{"formula": "Hf2 S6 Zr1", "sg": "Cm, No. 8", "xc": "r2SCAN meta-GGA", "volume per atom [Å³/atom]": 23}
{"formula": "O3 Pb1 Rb2", "sg": "Cmc2₁, No. 36", "experimental value": "volume = 20.34 Å³/atom (diffraction)", "xc": "PET-OMat-S (machine-learned potential)", "volume per atom [Å³/atom]": 21}
{"formula": "ordered Mg₀.₇₅Zn₀.₂₅O", "sg": "I4/mmm, No. 139", "xc": "rigid-ion Morse (force field)", "volume per atom [Å³/atom]": 9}
{"formula": "monoclinic lithium manganese(III) oxide", "experimental value": "LiMnO2 (Pmmn): volume = 9.23 Å³/atom (diffraction)", "xc": "r2SCAN meta-GGA", "remark": "not the ground state", "volume per atom [Å³/atom]": 9}
{"formula": "zinc blende gallium nitride", "sg": "F4̄3m, No. 216", "case": "+2.4% biaxial strain in the (110) plane", "experimental value": "unstrained GaN (P63mc): volume = 11.52 Å³/atom (diffraction)", "xc": "PBEsol+D3(BJ)", "volume per atom [Å³/atom]": 12}
{"formula": "Co1 Ni1 Zr2", "sg": "P2₁/m, No. 11", "xc": "EAM (force field)", "remark": "doubtful: it relaxed to a cell whose proportions differ from the given one's by over 8%", "volume per atom [Å³/atom]": 16}
{"formula": "Pd4 Sn1", "sg": "Cmmm, No. 65", "xc": "r2SCAN+rVV10", "volume per atom [Å³/atom]": 17}
{"formula": "ordered Hf₀.₅Ti₀.₅B₂", "sg": "P6/mmm, No. 191", "case": "1 + 1 superlattice", "xc": "DFT (PBEsol)", "volume per atom [Å³/atom]": 9}
{"formula": "Hf1 Mg1 Pt1 Zn1", "sg": "F4̄3m, No. 216", "case": "+0.75% biaxial strain in the (001) plane", "xc": "optB86b-vdW", "volume per atom [Å³/atom]": 17}
{"formula": "Sc2 Sn1", "sg": "I4/mmm, No. 139", "xc": "HISS", "volume per atom [Å³/atom]": 23}
{"formula": "ordered Cd₀.₅Hg₀.₅Se₀.₂₅S₀.₅Te₀.₂₅", "sg": "Pm, No. 6", "case": "-1% uniaxial strain along [010]", "xc": "Stillinger-Weber (force field)", "volume per atom [Å³/atom]": 28}
{"formula": "TiCu2Zn", "sg": "Fm-3m", "xc": "PET-OMAD-S (machine-learned potential)", "volume per atom [Å³/atom]": 13}
{"formula": "ZrTaS4", "sg": "Cm", "xc": "rVV10", "volume per atom [Å³/atom]": 21}
{"formula": "cadmium oxide", "sg": "F4̄3m, No. 216", "case": "at 6 GPa", "experimental value": "CdO (Fm-3m) at ambient pressure: volume = 12.95 Å³/atom (diffraction)", "xc": "DFT (PBEsol)", "volume per atom [Å³/atom]": 16}
{"formula": "hafnium disulfide", "sg": "R3̄m, No. 166", "case": "at 1.5 GPa", "xc": "optB88-vdW", "volume per atom [Å³/atom]": 22}
{"formula": "molybdenum diphosphide", "sg": "C2/m, No. 12", "case": "-1.5% biaxial strain in the (001) plane", "xc": "DFT (PBEsol)", "volume per atom [Å³/atom]": 14}
{"formula": "In1 Mg1 Sc2", "sg": "C2/m, No. 12", "xc": "SOGGA11", "volume per atom [Å³/atom]": 24}
{"formula": "ordered Ge₂.₅Si₁.₅C₃", "sg": "Cm, No. 8", "xc": "PET-MAD-S 1.6 (machine-learned potential)", "volume per atom [Å³/atom]": 13}
{"formula": "ordered Mg₀.₅Cd₀.₅Sc₄Zr", "sg": "I4/mmm, No. 139", "case": "+0.8% biaxial strain in the (110) plane", "xc": "r2SCAN meta-GGA", "volume per atom [Å³/atom]": 24}
{"formula": "barium disilicide", "sg": "P4₃32, No. 212", "case": "-1.2% biaxial strain in the (001) plane", "experimental value": "unstrained BaSi2 (P-3m1): volume = 25.20 Å³/atom (diffraction)", "xc": "DFT (PBEsol)", "volume per atom [Å³/atom]": 24}
{"formula": "As2 O1 Zr2", "sg": "C2/m, No. 12", "xc": "MACE-MPA-0 (machine-learned potential)", "volume per atom [Å³/atom]": 20}
{"formula": "Mo5 Ti1", "sg": "Cmmm, No. 65", "xc": "PET-OMat-S (machine-learned potential)", "volume per atom [Å³/atom]": 16}
{"formula": "palladium", "sg": "R3̄m, No. 166", "experimental value": "Pd (Fm-3m): volume = 14.75 Å³/atom (diffraction)", "xc": "DFT (PBEsol)", "volume per atom [Å³/atom]": 15}
{"formula": "ordered ZnSn₀.₅Ge₀.₅As₂", "sg": "I4̄, No. 82", "xc": "DFT (PBEsol)", "volume per atom [Å³/atom]": 24}